At the DFT (LDA) level, V4CN3 (Pm-3m, no. 221) (at 7.5 GPa) shows a calculated band gap of 0.00 eV.
According to PBE0@PBE, SnSi5C6 (Pm) (+1.5% biaxial strain in the (001) plane) has a calculated band gap of 2.53 eV.
According to DFT (LDA), Ga2SiO5 (Pnma, no. 62) has a calculated band gap of 3.06 eV.
At the DFT-PBEsol level, ferric oxide (R-3c, no. 167) ((0001) biaxial strain, ε = -3%) shows a calculated band gap of 0.00 eV. Experiment gives unstrained Fe2O3 (α) a band gap of 2.2 eV (300 K, indirect).
At the DFT-PBE level, ordered Ga0.25Al0.75As (Amm2, no. 38) ((100) biaxial strain, ε = +2.4%) shows a calculated band gap of 0.65 eV. In the lab, unstrained Ga0.25Al0.75As (alloy, F-43m) shows a band gap of 2.0 eV (300 K, indirect, Schottky barrier photoresponse).
According to DFT-PBEsol, hexagonal gallium phosphide ((10-10) biaxial strain, ε = -2%) has a calculated band gap of 1.05 eV. Experimentally, GaP (wurtzite, P63mc) has a band gap of 2.13 eV (nanostructure, 4 K).
According to DFT (r2SCAN), ZnSnCd2O4 (I4mm, no. 107) (keeping the ZnSnGe2O4 lattice) has a calculated band gap of 0.00 eV.
At the HSE06@PBE level, ordered In0.5Ga0.5N (P3m1, no. 156) shows a calculated band gap of 1.09 eV. Experimentally, In0.5Ga0.5N (alloy, wurtzite, P63mc) has a band gap of 1.75 eV (film, 295 K, optical absorption).
According to hybrid DFT (HSE06), InGaSnO5 (P2/m, no. 10) ((001) biaxial strain, ε = -4.5%) has a calculated band gap of 3.14 eV.
At the DFT-PBE level, spinel manganese chromite (remark: not the ground state) shows a calculated band gap of 0.58 eV. In experiments on it, the band gap is 2.5 eV (single crystal, 10 K, optical conductivity onset from reflectivity).
According to PBEsol+U, CoMgF4 (Cmmm, no. 65) has a calculated band gap of 3.61 eV.
According to SCAN, CSi7 (P3m1) (at 1.5 GPa) has a calculated band gap of 0.00 eV.
According to HSE06@PBE, scheelite strontium tungstate (I41/a, no. 88) has a calculated band gap of 6.35 eV.
At the hybrid DFT (HSE06) level, Cs2CuAsCl6 (Fm-3m, no. 225) (keeping the Cs2CuAsBr6 lattice) shows a calculated band gap of 1.95 eV.
According to hybrid DFT (HSE06), tsumgallite (HGaO2) has a calculated band gap of 5.04 eV. As measured, HGaO2 (Pnma) has a band gap of 5.27 eV (film).
At the hybrid DFT (HSE06) level, cubic perovskite barium titanate shows a calculated band gap of 3.29 eV. In experiments on it, the band gap is 3.41 eV (thermal gap from high-temperature equilibrium conductivity (above 600 C), conductivity minimum vs PO2).
At the DFT (LDA) level, Ir3Al (P-3m1) shows a calculated band gap of 0.00 eV.
At the GW (G0W0 from PBE) level, cubic perovskite potassium magnesium fluoride (Pm-3m, no. 221) shows a calculated band gap of 11.09 eV.
At the DFT (r2SCAN) level, indium metaphosphate (Cc, no. 9) ((001) biaxial strain, ε = +1.6%) shows a calculated band gap of 4.93 eV. In experiments on unstrained InP3O9 (phase not stated), the band gap is 5.6 eV.
At the DFT-PBE level, a sheet of ReMoS2Se2 (strained +0.5% along both in-plane axes) shows a calculated band gap of 0.00 eV.
According to AM05, CaIn2Si2 (P4mm, no. 99) has a calculated band gap of 0.00 eV.
At the DFT-PBEsol level, Nb3AlC2 (P63/mmc, no. 194) ((0001) biaxial strain, ε = +1%) shows a calculated band gap of 0.00 eV.
According to hybrid DFT (HSE06), antifluorite sodium sulfide has a calculated band gap of 3.37 eV.
At the DFT-PBE level, a sheet of SnHfS4 shows a calculated band gap of 0.34 eV.
At the GLLB-SC level, a sheet of WMoTe4 (+1.5% uniaxial strain along a shortest lattice vector) shows a calculated band gap of 1.44 eV.
At the HSE06@PBE level, ordered Ge2.5Si0.5N4 (F-43m, no. 216) ((001) biaxial strain, ε = -3%) shows a calculated band gap of 2.95 eV.
At the PBE0@PBE level, CdSn2O5 (Cmcm, no. 63) (keeping the ZnSn2O5 lattice) shows a calculated band gap of 2.90 eV.
According to LAK, titanium(III) oxide (R-3c, no. 167) (keeping the Fe2O3 lattice) has a calculated band gap of 0.00 eV. In the lab, unstrained Ti2O3 (corundum, R-3c) shows a band gap of 0.2 eV (approximate, semiconducting phase below 390 K).
At the MS2 level, cubic perovskite rubidium lead iodide (keeping the CsPbI3 lattice) shows a calculated band gap of 1.34 eV.
At the DFT-PBEsol level, ScBi2FeO6 (R3, no. 146) ((0001) biaxial strain, ε = +2%) (remark: not the ground state) shows a calculated band gap of 0.93 eV.
At the PBE0 level, hafnium trisulfide (P21/m, no. 11) ((001) biaxial strain, ε = +3%) shows a calculated band gap of 2.95 eV. In the lab, unstrained HfS3 (ZrSe3 type, P21/m) shows an optical gap of 2.8 eV (optical absorption).
At the DFT-PBEsol level, HgCdSeTe (P3m1, no. 156) (keeping the HgZnSeTe lattice) shows a calculated band gap of 0.00 eV.